DFT results

compound, space group, system, theory, remark, result, lab value
CoNi₃Si₈, #65, +0.8% uniaxial strain along [010], PBEsol, -, unit-cell parameter a 7.550 Å; length of lattice vector b 10.78 Å; cell length c 3.776 Å; ρ 4.966 g cm⁻³; mean nearest-neighbour (NN) spacing 2.302 Å; shortest Ni nearest-neighbour distance 2.313 Å, -
CdCl2, R-3m, +1.5% biaxial strain in the (0001) plane, rev-vdW-DF2, -, lowest optical phonon frequency at Γ (imaginary shown as negative) 126.7 cm-1, -
BaAl₂ZrO₆, #121, -, SevenNet-l3i5 (machine-learned potential), without LO-TO splitting, highest phonon wavenumber at q = 0 (without LO–TO splitting) 667 cm-1, -
In₂GaS₃, #71, +0.75% biaxial strain in the (001) plane, PBE, -, distance from S to its farthest first-shell neighbor 2.883 Å; strain component in the direction normal to (001) -0.611 %, -
HfSiN₂O, #8, -, MACE-MPA-0 (machine-learned potential), -, volume per atom 14.3 Å^3/atom, -
Ag₂Cu₃NiSn₂, #6, -, PET-OMat-S (machine-learned potential), -, Hill shear modulus 27.25 GPa; VRH-averaged elastic modulus E 74.84 GPa, -
CuFeCl₄, -, "2D sheet, +1% biaxial strain in its plane", PBEsol, -, average DOS within approximately ±0.2 eV of the Fermi level 0.529 states/eV per atom; spin polarization P close to the Fermi level -94.34 %; maximum local spin moment 3.620 μ_B; strain energy Es 0.528 meV/atom; average in-plane stress (tensile positive) 0.459 N/m, -
YIn₂GaO₆, #146, -2% uniaxial strain along [1-100], PET-OMat-S+D3(BJ) (machine-learned potential), -, strain energy Es 2.824 meV/atom; longitudinal stress in uniaxial tension (+) or compression (−) -3.530 GPa, -
AgSnFe₂F₉, #15, -, PBE+U, -, volume per atom 14.3 Å^3/atom, -
BiSbI₆, -, 2D sheet, revPBE, -, E_vac − E_CBM 4.04 eV, -
AuCuV₂Se₄, #187, at 10 GPa, PBE, -, volume per atom 17.2 Å^3/atom, -
In₂NAs, #8, -, r²SCAN, -, volume per atom 21.3 Å^3/atom, -
PdCoOS, #160, -1% biaxial strain in the (11-20) plane, LAK, -, volume per atom 13.6 Å^3/atom, -
LaB6, Pm-3m, on the lattice of SrB6, TPSS, -, calculated electronic band gap 0.00 eV, -
SnCd₂SeTe₂, #164, -, LDA, -, volume per atom 25.9 Å^3/atom, -
2H-SiC, P63mc, -, PBE+D3(BJ), -, volume per atom 10.3 Å^3/atom, volume = 10.34 Å³/atom (diffraction)
In3GaTe2S2, P3m1, +1.5% biaxial strain in the (0001) plane, PBE+D3(BJ), -, strain energy Es 2.914 meV/atom; direction-averaged in-plane stress σip (positive for tension) 1.067 GPa, -
Na2MnCoAs2, P-4m2, "+1.6% biaxial strain in the (110) plane, other dimensions held", MACE-MPA-0 (machine-learned potential), -, strain energy Es 1.986 meV/atom; direction-averaged in-plane stress σip (positive for tension) 0.996 GPa, -
MnZrO₃, #148, -, r2SCAN+rVV10, -, net spin moment 0.00 μB per atom, -
Na₂Zn₂O₃, #14, -3.6% biaxial strain in the (100) plane, r²SCAN, -, hole effective mass (harmonic mean over directions) 0.826 mₑ, -
SnO₂, #137, -, PBEsol, doubtful, hole effective mass (harmonic mean over directions) 1.051 mₑ, -
C15 ZrV₂, -, -, r²SCAN, without LO-TO splitting, highest phonon wavenumber at q = 0 (without LO–TO splitting) 223 cm-1, -
ScZnAlC₂, #115, -, PBE, doubtful, conduction-band effective mass 0.59 mₑ, -
α-WO₃, #129, -, PBE, -, "calculated direct gap Eg,dir 0.592 eV", "WO3 (P21/c): smallest direct gap = 3.5 eV (direct optical gap, photoelectrochemical)"